Computed values

Calculations on LiRhO2 (space group Fd-3m) with G0W0 with spin-orbit coupling yield a computed band gap of 3.13 eV. With r²SCAN+rVV10, we obtain for Tl2IBr (space group Fm-3m) a formation energy of -0.82 eV per atom. With DFT-PBE, we obtain for Ti2RuSn (space group F-43m) a density of 7.85 g/cm³, an energy above competing phases of 193 meV/atom, a cohesive energy of 5.48 eV/atom and a states at Fermi level of 0.54 per eV per atom. Calculations on rhombohedral Pb2ScNbO6 (space group R3) with r²SCAN+rVV10 yield a formation energy of -2.58 eV per atom. Calculations on BaAu2GeSe4 (space group I222) with r²SCAN+rVV10 yield a density of 6.94 g/cm³, an energy above competing phases of 13 meV/atom and a cohesive energy of 3.86 eV/atom. With r²SCAN+U, we obtain for LiMn3O2F3 (space group P-4m2) a density of 3.98 g/cm³ and an energy above competing phases of 82 meV/atom. With DFT (r2SCAN), we obtain for Zr6Ta3Mo2C9 (space group R-3m) (without spin polarization) a volume of 12.9 Å³ per atom. With r²SCAN+U+rVV10, we obtain for Mn2V4O13 (space group C2/m) a computed band gap of 1.19 eV. Calculations on K13Fe4O17 (space group P-1) with r²SCAN+U (remark: the magnetic order is undecided) yield a net magnetic moment of 0.32 μB per atom. With r²SCAN+U, we obtain for Cs5Co2O7 (space group P21/c) a density of 4.35 g/cm³, an energy above competing phases of 79 meV/atom and a states at Fermi level of 0.72 per eV per atom. Calculations on Hf6Ni8Ir8Si7 (space group Fm-3m) with PET-OMAD yield a rise of pressure for each kelvin at fixed volume and 300 K by a learned potential of 5.86 MPa/K. Calculations on Cu2SnS4 (space group R-3m) with DFT (r2SCAN) yield a density of 4.59 g/cm³, an energy above competing phases of 35 meV/atom, a cohesive energy of 3.63 eV/atom and a states at Fermi level of 0.26 per eV per atom. With DFT (r2SCAN), we obtain for AgTe3 (space group Im-3m) a density of 7.13 g/cm³, an energy above competing phases of 27 meV/atom, a cohesive energy of 2.43 eV/atom and a states at Fermi level of 0.64 per eV per atom. Calculations on Li2BeO2 (space group P21/c) with DFT (r2SCAN) yield a density of 2.37 g/cm³ and a cohesive energy of 4.91 eV/atom. With r²SCAN+rVV10, we obtain for β-V2O(PO4) (space group I41/amd) a density of 3.97 g/cm³, an energy above competing phases of -2 meV/atom, a cohesive energy of 6.03 eV/atom and a states at Fermi level of 0.14 per eV per atom. With DFT (r2SCAN), we obtain for Hf2NiPt (space group Pmn21) a volume of 17.4 Å³ per atom. With DFT (r2SCAN), we obtain for ZrGeAs (space group P4/nmm) a formation energy of -0.81 eV per atom. Calculations on Rh5In6 (space group P4/mmm) with DFT-PBE yield a shear modulus of 44.5 GPa and a Young's modulus of 120 GPa. With DFT (r2SCAN), we obtain for Ni4CdSi (space group P4/mmm) a formation energy of 0.01 eV per atom. With DFT (r2SCAN), we obtain for BeWN2 (space group P63mc) a shear modulus of 195 GPa and a Young's modulus of 483 GPa. When UB2 (P6/mmm) is measured, the volume is 11.28 Å³/atom (diffraction). With DFT-PBE, we obtain for AlB2-type UB2 a volume of 11.0 Å³ per atom. With r²SCAN+U, we obtain for TlCoF6 (space group Fm-3m) a largest atomic moment of 3.12 μB, a magnetisation of 0.00 T and a lead of parallel spins over the best other order of -34 meV per magnetic atom. With DFT (r2SCAN), we obtain for NaBS2O8 (space group P1) a density of 2.73 g/cm³, an energy above competing phases of 35 meV/atom and a cohesive energy of 4.72 eV/atom. Calculations on Na3MoRh2As3 (space group Cmme) with the learned potential PET-MAD, at its own relaxed structure and not DFT's yield a volume, as a learned potential alone relaxes it of 19.58 Å³ per atom, a formation energy, as a learned potential alone relaxes it of -0.530 eV per atom and an energy above rivals, as a learned potential alone relaxes it of 14 meV per atom.